Relaxed structures from a DFT study of interstitial Pt in LaAlO3 (R-3c)

They can include metastable forms and reference structures, such as a clean host or a free molecule. Learned potentials proposed many of the starting structures, and made any amorphous part.

A periodic cell (Al16La16O48Pt), relaxed in r2SCAN with forces of up to 0.19 eV/Å left:
81
Lattice="-5.3688 3.0997 8.7405 -5.3688 -3.0997 -8.7405 0 -6.1993 8.7405" pbc="T T T"
La -5.338 -3.093 -5.411
Al -8.036 -1.57 -4.32
O -6.606 -2.353 -3.388
O -4.11 -2.256 -3.306
O -5.268 -4.706 -3.225
Pt -2.68 -3.102 -2.161
Al -5.406 -3.133 -2.125
O -6.903 -3.808 -1.224
La -5.378 -6.209 -1.07
La -8.054 -1.571 -1.072
O -5.424 -1.52 -1.082
O -4.454 -4.076 -0.703
La -2.669 -1.054 -0.748
Al -2.737 -4.672 0.045
O -6.638 -5.452 1
O -9.342 -0.813 1.016
O -7.98 -3.124 1.12
O -2.627 -3.092 1.13
O -4.029 -0.74 1.134
O -5.255 -7.773 1.175
La -5.39 -3.084 1.15
O -6.68 -0.767 1.153
O -1.279 -0.739 1.216
O -3.867 -5.518 1.276
Al -8.056 -1.544 2.14
Al -5.33 -6.208 2.215
Al -2.678 -1.55 2.267
O -6.798 -6.943 3.211
La -8.037 -4.745 3.219
O -9.455 -2.355 3.193
La -2.69 -4.667 3.29
O -5.429 -4.646 3.258
O -6.706 -2.355 3.274
O -4.054 -2.328 3.254
O -8.11 -0.003 3.279
La -5.348 -0.013 3.261
O -2.755 0.03 3.289
O -4.113 -6.955 3.438
O -1.393 -2.281 3.392
Al -5.311 -3.129 4.372
Al -0.054 -3.127 4.362
O -6.285 0.98 5.112
La -8.062 -2.035 5.153
O -9.355 -4.022 5.332
O -3.965 -3.915 5.382
O -7.948 -6.253 5.531
La -5.348 -6.228 5.489
O -6.633 -3.947 5.515
O -1.286 -3.882 5.539
O -5.31 -1.575 5.491
La -2.684 -1.525 5.482
O -2.588 -6.212 5.553
O -3.833 0.713 5.631
Al -5.33 0.037 6.535
Al -8.048 -4.712 6.597
Al -2.686 -4.58 6.551
O -9.448 -5.412 7.609
O -4.103 -5.346 7.633
O -8.148 -3.083 7.598
O -2.787 -3.041 7.617
O -5.467 1.61 7.633
La -5.386 -3.066 7.659
O -6.618 -0.844 7.723
O -6.77 -5.379 7.767
O -1.379 -5.271 7.816
O -4.127 -0.74 7.796
Al -2.699 -1.524 8.728
Al -10.681 -6.167 8.785
Al -5.423 -6.164 8.776
O -6.624 -2.341 9.714
La -5.396 0.001 9.818
La -8.045 -4.627 9.862
O -5.306 -4.649 9.892
La -2.694 -4.549 9.927
O -3.939 -2.351 9.937
Al -5.406 -3.087 10.934
O -6.868 -3.777 11.875
O -5.479 -1.523 11.974
O -4.098 -3.843 12.149
Al -7.999 -4.624 13.107
La -5.36 -3.087 14.221
